Computed values

crystal, space group, functional, remark, energy of formation [eV/atom], measured
ilmenite sodium bismuthate(V), -, MS2, -, -1.21, -
rock-salt tantalum monocarbide, -, HSEsol, -, -0.76, formation enthalpy -144.1 kJ/mol (compiled thermochemical value)
sperrylite (platinum diarsenide), -, r²SCAN+rVV10, -, -0.60, "formation enthalpy -176 kJ/mol (give or take 0.051, at 298 K, from decomposition pressures by torsion effusion)"
phenakite-type lithium tetrafluoroberyllate, -, r2SCAN, -, -3.34, formation enthalpy -543.4 kcal/mol (298 K)
scheelite SrWO4, I41/a, r²SCAN+rVV10, -, -2.92, "formation enthalpy -2.832 eV/atom (298 K, Barin's thermochemical tables)"
CsGdTe3Zn, Cmcm, rVV10, -, -1.10, -
Ca2InNbO6, P21/c, PBE, -, -2.61, -
C15 Laves phase CeIr2, -, PBE+D3, -, -0.73, -
disodium oxide (Na2O), Fm-3m, "BEEF-vdW, with its ensemble's spread", -, -1.27, formation enthalpy -99.45 kcal/mol (291 K)
Bi2Cl8Hg3S2, C2/m, rev-vdW-DF2, -, -0.84, -
cubic perovskite cesium calcium chloride, -, r²SCAN+rVV10, -, -2.69, -
lutetium monosilicide (LuSi), Cmcm, HSEsol, -, -0.89, -
Eu3In2P4, Pnnm, PBE0, -, -0.97, -
beta-potassium hexafluoroaluminate, -, vdW-DF-cx, -, -3.26, K3AlF6 (I41/a): formation enthalpy -3358.1 kJ/mol
C15 Cr2Nb, -, r2SCAN, -, 0.15, "formation enthalpy -8.701 kJ/mol, or -0.03006 eV/atom (drop solution calorimetry)"
cubic scandium(III) oxide, Ia-3, r²SCANh, -, -3.90, formation enthalpy -1909 kJ/mol (cubic)
chromium(III) oxychloride (CrOCl), Pmmn, revPBE+D3, -, -1.55, formation enthalpy -139 kcal/mol
alpha-PtTi, -, r²SCAN+rVV10, -, -0.99, -
alpha-NaFeO2-type BiKSe2, -, AM05, -, -0.78, -
URu2Si2, I4/mmm, rVV10, -, -0.66, -
Zr5Sn3, P63/mcm, HSEsol, -, -0.71, formation enthalpy -569.6 kJ/mol (direct synthesis calorimetry)
HfRh3, Pm-3m, OFR2, -, -0.74, -
Cs2Hg3I8, Cm, HSE06, it relaxed far from the starting structure, -0.85, -
hercynite (iron(II) aluminate), -, rev-vdW-DF2, -, -2.57, "formation enthalpy -1951 kJ/mol (298.15 K, assessed experimental thermochemistry)"